At the HSE03 level, InO$_{3}$Sc [R3c] shows a computed E$_{g}$ (direct) of 4.200 eV. At the LDA level, the AlAsIn$_{2}$P$_{2}$(11-20) surface [P3m1] (8.3 Å film) shows a computed E$_{g}$ (direct) of 1.306 eV. At the HSE06 level, BiSbSnTe$_{4}$ [R-3m] shows a computed E$_{g}$ (direct) of 0.640 eV. According to HSE06, a (0001) film of GeO2 (about 10 Å thick, with Se for the outermost O) (remark: doubtful: the step to a band edge, which was taken from another method's bands, may not hold here) has a computed E$_{g}$ (direct) of 0.322 eV. At the HSE06@PBE level, Al$_{4}$GeO$_{8}$ [C2/m] shows a computed E$_{g}$ (direct) of 5.595 eV. According to PW91, the (11-20) surface of AlBN2 [P3m1] (8.6 Å film) has a computed E$_{g}$ (direct) of 2.752 eV. At the r²SCAN level, the NaS$_{2}$Yb(11-20) surface [R-3m] (3.9 Å film) (remark: 4f levels left out) shows a computed E$_{g}$ (direct) of 3.611 eV. At the HSE06@PBE level, the (0001) surface of trigonal Te [P3121] (6.0 Å film) shows a computed E$_{g}$ (direct) of 1.183 eV. In experiments on bulk Te (hexagonal, P3121), the band gap is 0.33 eV. At the HSE06 level, the wurtzite CdO(10-10) surface (15.7 Å film) shows a computed E$_{g}$ (direct) of 1.175 eV. Measurements on CdO (Fm-3m) find a smallest direct gap of 2.26 eV (polycrystal, optical, degenerate n-type, annealed at 900 C, Burstein-shifted, photocurrent spectroscopy). At the PBEsol level, the (100) surface of GeSi3 [C2/m] (6.3 Å film, hydrogen-capped) shows a computed E$_{g}$ (direct) of 1.300 eV. According to LAK, a film with its surfaces parallel to the (100) planes of Ge$_{3}$Mg$_{2}$O$_{8}$ (about 10 Å thick (on the ordered crystal's own axes), with Zn for the outermost Mg) has a computed E$_{g}$ (direct) of 3.885 eV. At the LDA level, the MgO$_{3}$Ti(001) surface [C2/m] (5.9 Å film) shows a computed E$_{g}$ (direct) of 3.449 eV. In experiments on bulk MgO3Ti (R-3), the band gap is 3.7 eV (298 K). According to rev-vdW-DF2, a nanosheet of Hf$_{3}$S$_{8}$Zr [P2/m] (2 layers) has a computed E$_{g}$ (direct) of 1.119 eV. According to PBE0@PBE, the AlGaN$_{2}$(11-20) surface [P3m1] (7.9 Å film) has a computed E$_{g}$ (direct) of 3.993 eV. According to HSEsol, a nanosheet of β-ClNZr (1 layer) has a computed E$_{g}$ (direct) of 3.215 eV. In the lab, bulk ClNZr (R-3m) shows a smallest direct gap of 3.4 eV (at an unstated temperature, by optical absorption). At the HSE06@PBE level, the BaO$_{3}$Sr$_{2}$(10-10) surface [P-3m1] (9.6 Å film) shows a computed E$_{g}$ (direct) of 2.280 eV. At the LDA level, a nanosheet of SeZn [P4/nmm] (4 layers) shows a computed E$_{g}$ (direct) of 1.528 eV. When bulk SeZn (zincblende, F-43m) is measured, the band gap is 2.67 eV. According to PBE0@PBE, the GeSe$_{2}$(010) surface [Fdd2] (15.5 Å film) has a computed E$_{g}$ (direct) of 3.026 eV. In experiments on bulk GeSe2 (P21/c), the band gap is 2.5 eV (crystalline). According to r2SCAN+D3(BJ), a nanosheet of Mo$_{4}$S$_{5}$SeTe$_{2}$ [Cm] (1 layer) has a computed E$_{g}$ (direct) of 1.540 eV. At the PBE level, Ag2ClBr [R-3m] shows a computed E$_{g}$ (direct) of 0.756 eV. At the r²SCAN level, the (100) surface of Mg2SnO4 [Pbam] (7.8 Å film) shows a computed E$_{g}$ (direct) of 2.430 eV. According to PBE, the As$_{2}$MgSi(010) surface [Pna2$_{1}$] (4.2 Å film) has a computed E$_{g}$ (direct) of 1.398 eV. In experiments on bulk As2MgSi (I-42d), the optical gap is 1.83 eV (at an unstated temperature). At the r²SCAN level, GaSb$_{3}$Se$_{4}$Te$_{2}$ [Cm] shows a computed E$_{g}$ (direct) of 0.578 eV. At the rVV10 level, Mo$_{2}$S$_{3}$Se [Pm] shows a computed E$_{g}$ (direct) of 1.438 eV.